DFT results

MACE-MPA-0 (machine-learned potential) gives HfNb2O8Zr (C222) a volume of 13.9 Å³/atom.
HSE06 predicts that a sheet of AsS3Sb (remark: doubtful) has an ionization energy of 6.12 eV.
HSE06@PBE gives a sheet of Hf2S3Se (uniaxial strain εyy = +0.75%, y in-plane and ⊥ shortest lattice vector) a computed smallest direct gap of 1.889 eV.
PET-MAD-S 1.6+D3(BJ) (machine-learned potential) predicts that Bi5SbTe6 (P3m1) (+1.5% biaxial strain in the (0001) plane) has a volume of 34.6 Å³/atom.
PET-OMat-S (machine-learned potential) predicts that Cu3Au-type Cu3Pt (remark: without LO-TO splitting) has a top optical phonon of 225 cm-1.
PBE gives Si4Ti3Zr (Pm) (-3% uniaxial strain parallel to [010]) a lattice constant a of 5.122 Å, a lattice constant b of 3.578 Å, a lattice constant c of 6.771 Å, a density of 4.645 g/cm³, a mean distance to the nearest neighbour of 2.497 Å and a shortest distance from Ti to its first shell of neighbours of 2.552 Å.
PBE gives Ca2O6SnTa (P4/mmm) a density of states within about 0.2 eV of the Fermi level of 0.404 states/eV per atom.
r2SCAN gives Hf2O9SnSr3 (P-3m1) a computed smallest direct gap of 5.354 eV.
PBE gives rhombohedral KNbO3 (R3m) an energy of formation of -2.52 eV/atom. In the lab, KNbO3 (orthorhombic perovskite, Amm2) shows a formation enthalpy of -1336 kJ/mol (powder, 298 K, oxide melt solution calorimetry with thermochemical cycle).
rev-vdW-DF2 predicts that Mo2S7SeW2 (Cm) (remark: doubtful) has a mean electron mass of 0.55 m_e.
PBE+D3(BJ) gives S6Sn2Ti (P-3m1) (biaxially strained by -1.2% in the (0001) plane) (remark: doubtful) a hole mass (harmonic mean over directions) of 0.982 m_e.
LDA predicts that Cd4Hg2SSe5 (P3m1) (-0.5% uniaxial strain parallel to [0001]) has an energy relative to the unstrained cell of 0.150 meV/atom and a uniaxial stress, positive in tension of -0.314 GPa.
PET-OMAD-S (machine-learned potential) gives GaInPSb (Pmm2) (+2% biaxial strain in (001), no Poisson relaxation) (remark: without LO-TO splitting) a top optical phonon of 280 cm-1.
r2SCAN predicts that NbO8Ti3 (P2/m) (biaxially strained by +1% in the (010) plane) has a volume of 10.9 Å³/atom.
HSE06@PBE predicts that OS5Y4 (Cm) (same cell size and shape as La4S5O) has a computed smallest direct gap of 3.358 eV.
PBE+D3(BJ) predicts that CCsNO (Pnma) (remark: doubtful: it includes the strain energy of another functional's geometry) has an energy of formation of -1.00 eV/atom.
PBE+U gives GdOsB2 (Pnma) a volume of 12.8 Å³/atom.
PBEsol predicts that KLaO6Ti2 (Amm2) has a lattice constant a of 7.799 Å, a lattice constant b of 5.493 Å, a lattice constant c of 5.493 Å, a density of 5.218 g/cm³, a mean distance to the nearest neighbour of 2.082 Å and a shortest distance from La to its first shell of neighbours of 2.627 Å.
r2SCAN gives F5Li5Ni2O2 (I4/mmm) a net moment of 0.00 μB/atom.
PBE predicts that O2WZr (P-6) (pressure: 4 GPa) has a volume of 11.9 Å³/atom.
PBE+D3(BJ) predicts that BiSbSe3 (R3m) (biaxially strained by +0.5% in the (0001) plane) has a strain normal to the (0001) plane of -0.535 %.
LAK predicts that MoN2Zr (P63/mmc) has a density of states within about 0.2 eV of the Fermi level of 0.226 states/eV per atom.
r2SCAN gives skutterudite-type NiSb3 a density of states within about 0.4 eV of the Fermi level of 0.496 states/eV per atom.
optB88-vdW gives BaSrTe6Zr2 (P-6m2) a computed band gap of 0.00 eV.